| Formula | Space group | Case | Theory | Result | observed |
|---|---|---|---|---|---|
| Mg<sub>2</sub>Zn<sub>3</sub>CdO<sub>6</sub> | Cm, #8 | uniaxially strained by +3% along [010] | SevenNet-0+D3(BJ) (machine-learned potential) | energy relative to the unstrained cell 3.422 meV/atom; uniaxial stress, positive in tension 2.854 GPa | - |
| NaCl-type SnS | - | - | SevenNet-0 (machine-learned potential) | shear modulus (Hill average) 18.54 GPa; Young's modulus (Hill average) 49.78 GPa; elastic constant C11 111.1 GPa; elastic constant C12 23.43 GPa; elastic constant C44 9.50 GPa; Poisson's ratio (Hill average) 0.343 | SnS (Pnma): shear modulus 23.11 GPa (polycrystal, 97% dense, ultrasonic speeds), Young's modulus 39.6 GPa (ultrasonic pulse echo), Poisson's ratio 0.37 (ultrasonic pulse echo) |
| LiInTe<sub>2</sub> | R3m, #160 | under biaxial strain of +2% in the (0001) plane | GGA-PBEsol | energy relative to the unstrained cell 4.364 meV/atom; mean in-plane stress, positive in tension 1.162 GPa | - |
| MnP-type PtGe | Pnma | +0.5% biaxial strain in the (001) plane | GGA-PBE | density of states within about 0.2 eV of the Fermi level 0.272 states/eV per atom; energy relative to the unstrained cell 0.588 meV/atom; mean in-plane stress, positive in tension 1.027 GPa | - |